DFT results

| Compound | Space group | System | measured | Functional | Result |
|---|---|---|---|---|---|
| Mn2Ti | P6_3/mmc | +2% biaxial strain parallel to (0001), zero out-of-plane strain | - | DFT (PBE) | average nearest-neighbor distance 2.497 Å; shortest Ti–neighbor distance in the first coordination shell 2.786 Å; distance from titanium to the furthest atom in its first coordination sphere 2.951 Å |
| hexagonal lanthanum oxysulphide | P-3m1 | biaxially strained by +1.2% in the (10-10) plane | unstrained La2O2S (P-3m1): electronic permittivity 4.67, refractive index 2.21 | DFT (PBEsol) | lowest ω_opt(Γ) (< 0 if imaginary) 102.1 1/cm; mean clamped-ion dielectric constant 5.365; orientationally averaged refractive index in the long-wavelength limit 2.316 |
| Al4SSe3 | P3m1 | - | - | HSE06@PBE | computed energy band gap 1.9 eV |
| Ni3Pd | Fm-3m | - | - | PET-OMat-S (machine-learned potential) | elastic constant C11 143.3 GPa; elastic constant C12 203.5 GPa; elastic constant C44 116.7 GPa |
| AlNZr2 MAX phase | - | - | - | DFT (PBE) | DOS at the Fermi level 0.381 states/eV per atom |
| N3NbTi2 | Immm | - | - | MACE-MPA-0 (machine-learned potential) | volume 10 Å^3/atom |
| HgZn3S3Se | P3m1 | - | - | DFT (PBE) | volume 23 Å^3/atom |
| FeN3Sr3 | P6_3/m | - | - | DFT-LDA | net spin moment 0.0 μB/atom |